BeHgSe2 (space group I-42d, no. 122) by an optimally tuned hybrid (PBE-based, with a spin-orbit correction) -> theoretical excess of the least direct gap over the band gap, by the optimally tuned hybrid 0.00 eV
CrO7P2Zn (space group P-1, no. 2) by r2SCAN+U -> bulk modulus 122 GPa
La2Cu2Sn (space group P4/mbm), (301) surface by r2SCAN -> work function 3.02 eV
ScSBr (space group Pmmn) by Boltzmann equation in r2SCAN+rVV10 -> mean width of the phonons, as a share of their frequency, in r2SCAN at 300 K 1.8 %
Bi2Ge2S5 (space group Pnma, no. 62), (101) surface by r2SCAN+rVV10 -> surface energy 0.39 J/m²
Mn3Si (space group Pm-3n, no. 223) by r2SCAN+DMFT at 600 K with a fixed double counting, paramagnetic, from the conductivity under 0.5 eV -> plasma energy of the conductivity under 0.5 eV by DMFT 4.49 eV
In2Rh3Y (space group P-3m1, no. 164) by r2SCAN -> shear modulus 61 GPa, Young's modulus 161 GPa
Zn2Ge3O8 (space group P63mc), (11-22) surface by r2SCAN+U -> surface energy 1.26 J/m²
O3P4 (space group Pnma, no. 62) by HSE06+D3 -> formation energy -0.92 eV per atom
Sm5Zn (space group C2/m, no. 12) by phonons alone in r2SCAN, at 300 K -> mean free path of electrons at 300 K in r2SCAN, with any correction for spin-orbit coupling 1.6 nm, phonon-limited resistivity at 300 K in r2SCAN, with any correction for spin-orbit coupling 125.54 μΩ cm
pyrite-type MgSe2 (space group Pa-3, no. 205) by AMSET without the carriers' screening of phonons (r2SCAN's bands fitted to HSE06's, with spin-orbit coupling) -> share of polar phonons in the pure crystal's scattering of holes at 600 K 96 %, ratio of the best axis's peak power factor with holes at 600 K by AMSET to the worst axis's at that doping 1.0, peak power factor with holes at 600 K by AMSET along the best axis 19.9 μW/(cm K²), conductivity with 10¹⁹ holes per cm³ at 600 K by AMSET 15 S/cm, mobility with 10¹⁹ holes per cm³ at 600 K by AMSET 10 cm²/(V s)
C9Zr10 (space group C2/c, no. 15) by r2SCAN -> bulk modulus 207 GPa
F5MgSb (space group C2/c, no. 15) by an optimally tuned hybrid (PBE-based) -> tuned share of exact exchange at short range 46.7 %, spread of the Wannier function that it's tuned on 0.57 Å²
CdMg2S2Se (space group Cmc2_1, no. 36) by r2SCAN+rVV10 -> density 3.45 g/cm³, energy above competing phases 59 meV/atom, cohesive energy 3.62 eV/atom
GaS (space group R-3m, no. 166) by QSGW -> theoretical band gap 3.12 eV [measured: GaS (3-layer polytype, R-3m): band gap 2.55 eV (film, room-temperature photoluminescence)]
low-temperature monoclinic BiO4P, (011) surface by r2SCAN -> surface energy 0.46 J/m²